DFT results

Calculations on Ge5Si in P3m1 with LDA yield a computed band gap of 0.0 eV.
With r²SCAN, we obtain for a sheet of MoWSe2STe a computed band gap of 1.6 eV.
With LDA, we obtain for ZrTiAs2Br2 in P2/m a computed band gap of 0.0 eV.
Calculations on a sheet of BiSbS2I2 in Pmc21 (1 layer) with HSE06@PBE yield a computed band gap of 2.4 eV.
With LDA+U, we obtain for the delafossite copper indium oxide (11-20) surface (10.1 Å thick film) a computed band gap of 0.4 eV.
Calculations on Ag3NaC2O6 in P-3m1 with PBE yield a computed band gap of 0.6 eV.
Experiment gives Ga0.25Al0.75As (alloy, F-43m) a band gap of 2.0 eV (300 K, indirect, Schottky barrier photoresponse). Calculations on Al3GaAs4 in Pm with r²SCAN yield a computed band gap of 1.6 eV.
With HSE03, we obtain for the (11-20) surface of Pb4SnS2Te3 in R-3m (8.8 Å film) a computed band gap of 1.4 eV.
Calculations on Si3Ge in C2 with GLLB-SC yield a computed band gap of 1.7 eV.
Calculations on a sheet of MoWO4Br4 in Pm (1L) with rev-vdW-DF2 yield a computed band gap of 1.0 eV.
Measurements on TlPbI3 (Cmcm) find a band gap of 2.3 eV (indirect). Calculations on thallium lead triiodide in Cmcm with HSE03 yield a computed band gap of 2.7 eV.
Calculations on Al2GaSb2As in Imm2 with HSE06@PBE yield a computed band gap of 1.1 eV.
As measured, SnS2 (2H, P-3m1) has a band gap of 2.2 eV (indirect). Calculations on stannic sulfide in Fd-3m with HSE06@PBE yield a computed band gap of 2.0 eV.
Experimentally, bulk PbSe0.5Te0.5 (alloy, Fm-3m) has a band gap of 0.3 eV (300 K, optical gap). Calculations on the Pb2SeTe (11-20) surface in R-3m (4.4 Å thick film) with HSE06 yield a computed band gap of 1.9 eV.
In experiments on LiNbO3 (R3c), the band gap is 4.0 eV (approximate value). With LAK, we obtain for ferroelectric lithium metaniobate a computed band gap of 4.1 eV.
With r²SCAN, we obtain for the (001) surface of AlTaO4 in P2/c (9.8 Å film) a computed band gap of 3.5 eV.
Calculations on Ag4SeSO8 in F222 with B3LYP yield a computed band gap of 2.7 eV.
With HSEsol, we obtain for the Al2CTe (11-20) surface in R3m (12.7 Å thick film) a computed band gap of 1.0 eV.
In the lab, bulk RuSi0.5Ge0.5 (alloy, P213) shows a band gap of 0.2 eV (electrical transport). Calculations on the Ru2GeSi (1 0 0) surface in P2_1 (9.6 Å thick film) with PBE yield a computed band gap of 0.0 eV.
With PBEsol, we obtain for the (010) surface of Si2N2O in Cmc21 (8.3 Å film) a computed band gap of 3.0 eV.
With HSE06@PBE, we obtain for Pb3SnCs4Br12 in Im-3m a computed band gap of 1.8 eV.
With HSE06, we obtain for the Si2GeSn (11-20) surface in P3m1 (film thickness: 4.1 Å, termination: H) a computed band gap of 3.5 eV.
Calculations on the NiPdSi2 (1 0 0) surface in P2_1 (13.6 Å thick film) with PBEsol yield a computed band gap of 0.0 eV.
Calculations on a sheet of Bi5SbTe8Se with HSE06 yield a computed band gap of 1.2 eV.
With HSE06, we obtain for the (010) surface of Ge2SeTe in Cm (8.1 Å film) a computed band gap of 1.3 eV.
With PBE, we obtain for YSc2Al2N5 in C2/m a computed band gap of 0.6 eV.
Calculations on NbCu3Se3S in R3m with HSE06 yield a computed band gap of 2.3 eV.
In the lab, Ag2GeS3 (Cmc21) shows a band gap of 1.98 eV (optical absorption edge). Calculations on Ag2GeS3 in Cmc2_1 with LDA yield a computed band gap of 0.3 eV.
When CdTe (wurtzite, P63mc) is measured, the band gap is 1.53 eV (nanostructure, micro-photoluminescence). Calculations on the (11-20) surface of wurtzite CdTe in P63mc (9.2 Å film) with PBE0@PBE yield a computed band gap of 3.0 eV.
Calculations on a sheet of In2TeS with PBEsol yield a computed band gap of 1.3 eV.
Calculations on Al6Ag2ZnNb4Si3 in Pmm2 with PBEsol yield a computed band gap of 0.0 eV.
When bulk CuAlSe2 (I-42d) is measured, the band gap is 2.67 eV (direct). Calculations on the (110) surface of chalcopyrite CuAlSe2 in I-42d (10.0 Å film) with LDA yield a computed band gap of 1.2 eV.